Simulation summary

Within HSE06 hybrid DFT, orthorhombic MgCuP in Pnma (biaxially strained by +2% in the (100) plane, cell otherwise fixed) is found to have a calculated lowest direct bandgap of 1.370 eV.
ZnSnSb2 in I-42d was studied in r²SCANh, where its calculated lowest direct bandgap equals 0.598 eV. When ZnSnSb2 (I-42d) is measured, the band gap is 0.4 eV.
orthorhombic ordered Sn0.5Si0.5O2 in Cmmm was studied in HSE06@PBE, where its calculated lowest direct bandgap equals 4.037 eV.
monoclinic ordered Ga0.75Al0.25P0.25As0.75 in Cm (biaxially strained by +2.4% in the (010) plane, cell otherwise fixed) was studied in r2SCAN meta-GGA, where its calculated lowest direct bandgap equals 1.021 eV.
hexagonal Li3Sb was studied in DFT (PBE), where its calculated lowest direct bandgap equals 1.833 eV. Experiment gives Li3Sb (Fm-3m) a smallest direct gap of 3.1 eV (film, optical).
rhombohedral K4HgCS in R3m ((0001) biaxial strain, ε = -1%) was studied in WC, where its calculated lowest direct bandgap equals 0.438 eV.
trigonal Pb4HgSnSe6 in P-3m1 was studied in HSEsol (remark: doubtful: the step to a band edge, which was taken from another method's bands, may not hold here), where its calculated lowest direct bandgap equals 0.582 eV.
monoclinic Sn3S2Se in C2/m (uniaxial strain ∥ [001]: +1%) was studied in rev-vdW-DF2, where its calculated lowest direct bandgap equals 0.235 eV.
tetragonal In2Ga2Al3Sb7 in I-4m2 was studied in DFT (PBEsol), where its calculated lowest direct bandgap equals 0.405 eV.
Within GW (G0W0 from PBEsol), β-NaS in P63/mmc ((0001) biaxial strain, ε = +2%) is found to have a calculated lowest direct bandgap of 2.911 eV.
Within DFT (PBEsol), MgCd2Hg3S6 in P3m1 is found to have a calculated lowest direct bandgap of 0.196 eV.
InAlS3 in R32 was studied in DFT (PBE), where its calculated lowest direct bandgap equals 1.485 eV.
Within TPSS, trigonal Cs2PtC2 in P-3m1 is found to have a calculated lowest direct bandgap of 1.324 eV.
Within PW91, KLiNb2O6 in R3m (+1.6% biaxial strain in the (0001) plane) is found to have a calculated lowest direct bandgap of 2.171 eV.
cubic perovskite CsMgF3 (biaxially strained by +2.4% in the (001) plane, cell otherwise fixed) was studied in DFT (PBEsol), where its calculated lowest direct bandgap equals 6.533 eV.
cubic Na2PtH6 in Fm-3m ((001) biaxial strain, ε = +1%) was studied in HSE06@PBE, where its calculated lowest direct bandgap equals 5.275 eV.